Computed values

Formula; Space group; System; Theory; Remark; Result; experimental value
marcasite-type OsTe2(0 1 0); -; slab thickness = 16.0 Å; N12; doubtful: the gap is so narrow that the bands may be crossed or inverted; calculated minimum direct band gap 0.310 eV; -
SnLi2K2Te4; -; thin film exposing the (110) face, roughly 9 angstroms thick, using the ordered phase's crystallographic axes, outermost tellurium atoms replaced by selenium; HSE06; -; calculated minimum direct band gap 2.328 eV; -
monoclinic HgNaSe; C2/m, no. 12; -; PBEsol; doubtful: it relaxed to a cell whose proportions differ from the given one's by over 8%; calculated minimum direct band gap 1.244 eV; -
monoclinic TaKO3(0 0 1); C2/c, no. 15; slab thickness = 10.5 Å; HISS; -; calculated minimum direct band gap 6.018 eV; bulk TaKO3 (Pm-3m): smallest direct gap = 4.35 eV (single crystal, spectroscopic ellipsometry)
tetragonal PtTl2Cl4Br2; I4/mmm, no. 139; -; r²SCAN; -; calculated minimum direct band gap 1.621 eV; -
orthorhombic MgCa2O3(0 0 1); Immm, no. 71; slab thickness = 19.5 Å; HSE06; -; calculated minimum direct band gap 3.119 eV; -
monoclinic In2Te5; C2/m, no. 12; 2D sheet, layer count 3; HISS; -; calculated minimum direct band gap 1.980 eV; -
orthorhombic Sn2CaTe3(0 1 0); Immm, no. 71; slab thickness = 9.4 Å; HSE03; -; calculated minimum direct band gap 1.090 eV; -
monoclinic CoSeBr; C2/m, no. 12; 2D sheet, thickness 1 layer; HISS; -; "calculated minimum direct band gap 2.737 eV; hole effective mass (harmonic mean over directions) 0.636 mₑ"; -
monoclinic Mo3WSe4Te4; Cm, no. 8; 2D sheet, layer count 2; HSE06+D3; -; calculated minimum direct band gap 1.238 eV; -
rhombohedral CdPb3S2Se2(11-20); R-3m, no. 166; slab thickness = 8.3 Å; HISS+SOC; -; calculated minimum direct band gap 2.034 eV; -
SnSi3; Imm2; -; N12-SX; -; calculated minimum direct band gap 0.978 eV; -
scheelite-type WSrO4(1 0 1); -; slab thickness = 4.9 Å; HISS; -; calculated minimum direct band gap 7.168 eV; -
monoclinic Ca2N2S; C2/c, no. 15; -; HSE06; doubtful; calculated minimum direct band gap 0.722 eV; -
orthorhombic Sb3AsS6; Pmc21, no. 26; 2D sheet, thickness 1 layer; vdW-DF2; -; calculated minimum direct band gap 1.197 eV; -
monoclinic Sb2SeTe2; C2/m, no. 12; 2D sheet, layer count 2; HSE06; -; calculated minimum direct band gap 0.490 eV; bulk Sb2SeTe2 (alloy, R-3m): band gap = 0.38 eV (4.2 K, infrared transmission)
monoclinic WMgCa2O6(0 1 0); P21/c, no. 14; slab thickness = 5.6 Å; r²SCAN; -; calculated minimum direct band gap 3.252 eV; -
rhombohedral Zn2Cd2S3Se(11-20); R3m, no. 160; slab thickness = 6.0 Å; HISS; -; calculated minimum direct band gap 3.273 eV; -
trigonal ZnSrO2; P3121, no. 152; -; HSE06; -; calculated minimum direct band gap 3.865 eV; ZnSrO2 (Pnma): band gap = 3.95 eV (nanostructure, optical absorption edge)
rhombohedral AlIn3P4(11-20); R-3m, no. 166; slab thickness = 3.8 Å; r²SCAN; -; calculated minimum direct band gap 0.162 eV; AlIn3P4 (alloy, P63mc): band gap = 2.05 eV (nanostructure, 300 K, cathodoluminescence)
orthorhombic TlAg2AsS4(0 1 0); I222, no. 23; slab thickness = 6.8 Å; HISS; -; calculated minimum direct band gap 2.917 eV; -
trigonal HfGa2CdO6(11-20); P-3m1, no. 164; slab thickness = 6.8 Å; HISS; -; calculated minimum direct band gap 4.152 eV; -
BeZnS2; Pmc21; -; r2SCAN+D3(BJ); -; calculated minimum direct band gap 3.843 eV; -
monoclinic PtS2Cl2; C2/m, no. 12; 2D sheet, layer count 2; r2SCAN+D3(BJ); -; calculated minimum direct band gap 0.930 eV; -